Computed values

Formula & Symmetry & Case & Functional & Remark & Result & measured \\
\hline
Ge2SiN4 & Cc & pressurized to 4 GPa & DFT-PBEsol & - & maximum first-shell Ge–neighbour separation r_max 1.865 Å; ΔV/V -1.775 % & - \\
MnZn3 & P-6m2 & - & DFT-PBE & not the ground state & electronic density of states near the Fermi level (within about 0.2 eV) 0.592 states/eV per atom; ⟨v_F⟩ 4.164 10⁵ m/s; spin polarization near the Fermi level -12.85 %; largest local magnetic moment (spin contribution) 2.500 μB; total energy with respect to the P63/mmc structure 76.29 meV atom⁻¹ & MnZn3 (α): ordered moment 2.5 μB (for Mn, neutron diffraction) \\
GaSBr & Pmmn & - & DFT-PBEsol & - & computed minimum direct band gap 1.396 eV & - \\
Sn3Si7 & I-4m2 & - & optB88-vdW & - & computed band-gap energy 0.00 eV & - \\
SnSi3 & P3m1 & - & DFT-r2SCAN & without LO-TO splitting & top zone-centre optical mode 486 cm-1 & - \\
EuSrTi2O6 & I-42m & biaxially strained by +2% in the (100) plane & DFT-PBEsol & - & lattice parameter c 7.998 Å; density 5.983 g cm⁻³; average distance from each atom to its closest neighbor 2.087 Å; min. Eu–1NN distance 2.531 Å; maximum first-shell Eu–neighbour separation r_max 3.049 Å; out-of-plane strain ε_⊥ for the (100) orientation -1.441 % & - \\
AlB5N3P3 & Cm & biaxially strained by -1.6% in the (001) plane & DFT-r2SCAN & doubtful & harmonic mean of the directional hole effective masses 0.401 m0 & - \\
cubic GeS & Fm-3m & - & DFT-PBEsol & - & mean atomic volume 19.5 Å^3/atom & GeS (Pnma): volume 20.48 Å³/atom (diffraction) \\
vacancy-ordered double perovskite K2TiCl6 & Fm-3m & -0.8% [110] uniaxial strain & DFT-PBEsol & doubtful & electron band mass 2.04 m0 & - \\
YScInN3 & Imm2 & - & DFT (LDA) & - & lowest zone-centre optic mode frequency (negative when imaginary) 122.1 cm-1; direction-averaged optical dielectric constant 9.450; long-wavelength refractive index n_∞ averaged over polarisation directions 3.074 & - \\
Zr2Cu & I4/mcm & - & DFT-PBEsol & - & electronic density of states near the Fermi level (within about 0.2 eV) 1.272 states/eV per atom & - \\
B2 CsH & - & strained +0.75% in shear between [110] and [001] & PBE0 & - & computed minimum direct band gap 4.303 eV & CsH (Fm-3m): band gap 4.4 eV (at zero pressure) \\
TiMoN2 & P-3m1 & - & DFT-PBEsol & - & cell length a 2.833 Å; lattice parameter c 5.531 Å; density 7.421 g cm⁻³; average distance from each atom to its closest neighbor 2.128 Å & - \\
MgZnW2O8 & P2 & biaxially strained by +3% in the (001) plane & DFT-HSE06 & - & computed band-gap energy 4.33 eV & - \\
WMoO4 & Cmmm & - & DFT-PBE & - & bulk modulus K 274 GPa & - \\
In4NPAs2 & Pm & ordering with Pm symmetry, 62% of pairs unlike & DFT-PBE & - & computed band-gap energy 0.00 eV & - \\
IrPtAl2 & P4/mmm & - & DFT-PBE & - & electronic density of states near the Fermi level (within about 0.2 eV) 0.239 states/eV per atom; ⟨v_F⟩ 8.652 10⁵ m/s & - \\
monoclinic Cr3Te4 & - & - & MACE-MPA-0 (machine-learned potential) & - & mean atomic volume 24.9 Å^3/atom & - \\
TaSi2CGe2 & P3m1 & pressurized to 6 GPa & DFT-PBEsol & doubtful: the cells may differ in a second way, such as a distortion that only some of them made, so their differences needn't come from the stated change & mean atomic volume 14.7 Å^3/atom & - \\
Ga2TeSe & P-3m1 & +2.4% biaxial strain in the (0001) plane & PBEsol+D3(BJ) & - & computed band-gap energy 0.00 eV & GaTe0.5Se0.5 (alloy, monoclinic, C2/m): band gap 1.8 eV (nanostructure, photoluminescence) \\
perovskite YCrO3 & - & strained +2.4% in shear between [100] and [001] & MACE-MPA-0 (machine-learned potential) & not the ground state & energy difference ΔE with respect to the unstrained lattice 2.026 meV atom⁻¹; shear stress τ 2.358 GPa & - \\
TaNbCN & P63mc & - & DFT-PBEsol & - & cell length a 3.101 Å; lattice parameter c 10.54 Å; density 11.35 g cm⁻³; average distance from each atom to its closest neighbor 2.182 Å; min. N–1NN distance 2.267 Å; maximum first-shell N–neighbour separation r_max 2.324 Å & - \\
CuInTe2 & R3m & - & DFT-PBEsol & - & mean atomic volume 29.3 Å^3/atom & CuInTe2 (I-42d): volume 29.33 Å³/atom (diffraction) \\
TiGeO4 & P-421m & - & DFT-PBE & doubtful: it includes the strain energy of another functional's geometry & ΔE_f -2.28 eV/atom & - \\
Zr3NbC4 & Pm-3m & - & LAK & doubtful: it includes the strain energy of another functional's geometry & ΔE_f -0.87 eV/atom & - \\
WMoS2Se2 & P-6m2 & +1% uniaxial strain along [1-100] & PET-OMat-S+D3(BJ) (machine-learned potential) & - & energy difference ΔE with respect to the unstrained lattice 1.081 meV atom⁻¹; uniaxial tensile stress (negative in compression) 1.850 GPa & - \\
MgSiP2 & R-3m & - & DFT-r2SCAN & - & computed band-gap energy 0.00 eV & MgSiP2 (chalcopyrite, I-42d): band gap 2.03 eV (298 K, pseudodirect, E perpendicular to c, photoconductivity) \\
B5N4P & R3m & biaxially strained by -1.5% in the (0001) plane & PET-MAD-S 1.6 (machine-learned potential) & - & mean atomic volume 6.7 Å^3/atom & - \\
BaTiO3 & Pm-3m & fixed SrTiO3 cell & DFT-HSE06 & - & computed band-gap energy 3.18 eV & unstrained BaTiO3 (Pm-3m): band gap 3.41 eV (thermal gap from high-temperature equilibrium conductivity (above 600 C), conductivity minimum vs PO2) \\
HfZrO4 & Pc & biaxially strained by +3% in the (001) plane & PET-OMat-S+D3(BJ) (machine-learned potential) & - & mean atomic volume 12.0 Å^3/atom & - \\
In3PAsSb & Imm2 & +1.5% biaxial strain in the (100) plane & AM05 & - & computed band-gap energy 0.00 eV & - \\
Sc2AlN3 & Immm & strained +6.75% in shear between [001] and [100] & GW (G0W0 from PBE) & - & computed minimum direct band gap 2.724 eV & - \\